Measurements on UO3 (Pm-3m) find a volume of 17.82 Å³/atom (diffraction). We ran HSEsol on beta-uranic oxide and found that its V/N is 15.0 A^3/atom.
When the potassium indium selenide KInSe₂ (C2/c, no. 15) is calculated with MS2, the a-axis lattice constant is 11.526 Å, the cell length b is 11.536 Å, the c-axis length is 15.709 Å and the lattice angle β is 100.48 degrees.
In the lab, EuSe (Fm-3m) shows a bulk modulus of 48 GPa (cubic). When rock-salt EuSe (Fm-3m) is calculated with GGA-PBEsol, the compression modulus is 51 GPa.
Experiment gives AgInSe2 (I-42d) a = 6.102, c = 11.69 Å (chalcopyrite, 298 K). When chalcopyrite AISe is calculated with MS2, the a-axis lattice constant is 6.119 Å and the c-axis length is 11.866 Å.
Experiment gives YInO3 (P63cm) a static permittivity of 10 (295 K, impedance spectroscopy). We ran PBE0 on hexagonal yttrium indate (P6₃cm, no. 185) and found that its low-frequency dielectric constant is 12.5.
In experiments on ZnFe2O4 (Fd-3m), the bulk modulus is 174 GPa (powder, synchrotron X-ray diffraction in He or Ne). We ran r2SCAN+U on franklinite (zinc iron oxide) and found that its compression modulus is 184 GPa.
As measured, Co2FeGa (Fm-3m) has a volume of 11.80 Å³/atom (diffraction). We ran HSE on Co₂FeGa intermetallic (Fm3̄m, no. 225) and found that its V/N is 12.1 A^3/atom.
Experiment gives NdFeO3 (Pnma) a volume of 11.82 Å³/atom (293 K, diffraction). When neodymium orthoferrite (NdFeO₃) is calculated with r2SCAN+D3, the V/N is 11.8 A^3/atom.
When olivine lithium iron(II) phosphate (r2SCAN+U relaxed structure) is calculated with LC-ωPBE, the computed Eg is 10.15 eV.
Experiment gives BaNd2CuO5 (P4/mbm) a = 6.703, c = 5.819 Å. We ran HSE06+D3 on the barium neodymium copper oxide BaNd₂CuO₅ (P4/mbm, no. 127) and found that its a-axis lattice constant is 6.634 Å and its c-axis length is 5.766 Å.
In the lab, KZnF3 (Pm-3m) shows a volume of 13.29 Å³/atom (diffraction). When perovskite potassium zinc trifluoride (geometry optimized with r2SCAN) is calculated with AFQMC (remark: in a supercell of 5 atoms, carried to the infinite crystal by the RPA), the V/N is 13.3 A^3/atom.
In the lab, SrSO4 (Pnma) shows a volume of 12.83 Å³/atom (diffraction). We ran revPBE on barite-type strontium sulphate and found that its V/N is 14.0 A^3/atom.